Calculations on Ni4ZrHf2Si4 [No. 71] with vdW-DF-cx yield a density of states within about 0.4 eV of the Fermi energy of 0.379 states/eV per atom.

Calculations on a (100) slab of Au4BaAs2 [No. 12] (8.0 Å film) with r²SCAN yield a density of states within about 0.2 eV of the Fermi energy of 0.191 states/eV per atom.

Calculations on Mg2ZnCd3SeSTe4 [Cm] with r²SCAN yield an average volume per atom of 30.4 Å³/atom.

Calculations on the (110) surface of BaMg3 [Fm-3m] (11.0 Å film) with vdW-DF-cx yield a density of states within about 0.2 eV of the Fermi energy of 0.752 states/eV per atom.

Calculations on chlorine incorporated on the oxygen sublattice in ilmenite TiNiO3 (1 in 24) with PBEsol (remark: not the ground state) yield a total spin magnetic moment of the cell of 15 μB and a maximum local spin moment of 1.488 μB.

With HSE06, we obtain for a neutral Au-on-V antisite in VAu [P4/nmm] (32-atom cell) a density of states within about 0.4 eV of the Fermi energy of 0.595 states/eV per atom.

With PBEsol, we obtain for the (110) surface of La3Zn2Al [P4/mmm] (7.8 Å film) (remark: doubtful) a density of states within about 0.2 eV of the Fermi energy of 0.864 states/eV per atom.

With LDA, we obtain for NiCo5Fe6 [No. 164] (remark: doubtful: it includes the strain energy of another functional's geometry) a formation enthalpy of 0.05 eV atom⁻¹.

With HISS, we obtain for a (110) slab of Al3Zn [No. 123] (10.0 Å film) (remark: doubtful: it includes the strain energy of another functional's geometry) a surface energy per unit area of 1.02 J/m2.

Calculations on a neutral O vacancy (next to 2 Hf and 2 Zn) in Zn4HfSnO8 [P2/m] (28-atom cell, from the pure elements) with HSE06 (remark: doubtful: it includes the strain energy of another functional's geometry) yield a ΔE_f of 5.42 eV.

Calculations on SrSn5Te6 [C2/m] with r²SCAN yield a formation enthalpy of -0.53 eV atom⁻¹.

With PBEsol, we obtain for Pt [No. 139] an average volume per atom of 15.2 Å³/atom. Measurements on Pt (Fm-3m) find a volume of 15.09 Å³/atom (diffraction).